According to HSE06+D3(BJ), GeS2 (space group Ibam, #72) (+2.4% (001) biaxial strain, out-of-plane dimension fixed) has a calculated smallest direct gap of 3.289 eV.

At the rev-vdW-DF2 level, WReSe4 (space group P-6m2, #187) shows an average volume per atom of 20 Å³ per atom.

According to DFT-PBE, GaAl2Sb2As (space group Imm2, #44) ((001)-plane biaxial strain: +1%) has a strain-induced change in total energy of 1.337 meV atom⁻¹ and an average in-plane stress (tensile positive) of 0.825 GPa.

According to DFT-PBE, MoP (space group P-6m2) (+3.6% biaxial strain in the (0001) plane) has an ε_zz (z normal to the (0001) plane) of -2.104 %.

According to DFT-r2SCAN, MoTaSi2 (space group R-3m, #166) has an electronic DOS in a window of about ±0.2 eV centered on the Fermi energy of 0.816 states/eV per atom and a mean Fermi velocity ⟨v_F⟩ of 3.982 10⁵ m/s.

At the DFT-PBEsol level, BaPd2Sb2 (space group P4/mmm, #123) shows an average volume per atom of 25 Å³ per atom.

At the rev-vdW-DF2 level, W2SeTe3 (space group Imm2, #44) shows a heat of formation of -0.2 eV atom⁻¹.

According to DFT-PBE, BaCaTi2O6 (space group I-42m, #121) (remark: doubtful: it includes the strain energy of another functional's geometry) has a heat of formation of -3.0 eV atom⁻¹.

At the DFT-r2SCAN level, SiO2 (space group Imma, #74) shows an effective mass of electrons of 0.63 m_0. In the lab, SiO2 (amorphous) shows an electron mass of 0.5 m_e (film, tunnelling effective mass, thermally grown thin oxide, Fowler-Nordheim tunnelling).

According to DFT-PBEsol, ScGaAl2N4 (space group Cm, #8) has a direction-averaged hole mass m_h (harmonic mean) of 2.191 m_0, a G_H of 79.01 GPa, a modulus of elasticity (Hill average) of 206.6 GPa, an isotropic Poisson ratio (VRH) of 0.307 and a polycrystalline longitudinal sound velocity of 8.409 km/s.

According to DFT-PBE, InHgAsS3 (space group Cc) (+1.5% biaxial strain in the (001) plane, other dimensions held) has a calculated E_g of 1.0 eV.

According to DFT-HSE06, a two-dimensional structure of Sb2Se2Te (biaxial in-plane strain ε = +1.5%) has a calculated smallest direct gap of 1.300 eV.

According to DFT-PBE, HfWO5 (space group Pmn2_1, #31) ((010)-plane biaxial strain: +0.5%) has a calculated smallest direct gap of 0.787 eV.

At the DFT (LDA) level, Mo3Ag (space group P2/m) (+3% uniaxial strain along [100], other dimensions held) shows an electronic DOS in a window of about ±0.2 eV centered on the Fermi energy of 0.753 states/eV per atom, a strain-induced change in total energy of 13.46 meV atom⁻¹ and a longitudinal stress in uniaxial tension (+) or compression (−) of 9.378 GPa.

According to SevenNet-l3i5 (machine-learned potential), TiSiO4 (space group P2, #3) (-1.5% strain applied along the [001] axis) has a wavenumber of the lowest-lying optical phonon at the Brillouin zone centre (negative if imaginary) of 13.71 cm⁻¹.

According to DFT-PBEsol, Y2Au2MgSn (space group P3m1, #156) has a calculated E_g of 0.0 eV.

According to DFT-r2SCAN, HfZr2SiO8 (space group C2/m, #12) has a calculated smallest direct gap of 3.053 eV.

At the DFT-PBE level, IrTe2 (space group Pa-3) (+3% uniaxial strain along [111], other dimensions held) shows an avg. NN distance r_NN of 2.712 angstrom, a shortest Ir–neighbor distance in the first coordination shell of 2.702 angstrom and a maximum first-shell Ir–neighbour separation r_max of 2.753 angstrom.

At the DFT-PBEsol level, CoPt2NiSi4 (space group Pm, #6) (+2% strain applied along the [001] axis) shows an electronic DOS in a window of about ±0.2 eV centered on the Fermi energy of 0.260 states/eV per atom, a strain-induced change in total energy of 3.396 meV atom⁻¹ and a longitudinal stress in uniaxial tension (+) or compression (−) of 4.093 GPa.

According to DFT-PBE, MgCu3S4 (space group P4mm, #99) (P = 12 GPa) has an electronic DOS in a window of about ±0.2 eV centered on the Fermi energy of 0.319 states/eV per atom.

At the DFT-r2SCAN level, hcp Ni (spin polarization neglected) (remark: doubtful: it includes the strain energy of another functional's geometry) shows an energy with respect to the ferromagnetically initialized state of 108.7 meV per Ni atom.

According to DFT-PBE, La2FeNiGa4 (space group Amm2, #38) (+3.6% (001) biaxial strain, out-of-plane dimension fixed) has an avg. NN distance r_NN of 2.696 angstrom, a shortest Ga–neighbor distance in the first coordination shell of 2.450 angstrom and a maximum first-shell Ga–neighbour separation r_max of 2.673 angstrom.

At the HSE06@PBE level, cubic BaZrO3 (space group Pm-3m) (+2% biaxial strain in the (111) plane, other dimensions held) shows a calculated smallest direct gap of 5.035 eV. As measured, unstrained BaZrO3 (cubic perovskite, Pm-3m) has a smallest direct gap of 4.89 eV (UV-visible transmittance).

At the DFT (LDA) level, NaCl-type HfC shows a bulk elastic modulus of 268 GPa. In experiments on it, the bulk modulus is 241 GPa (298 K).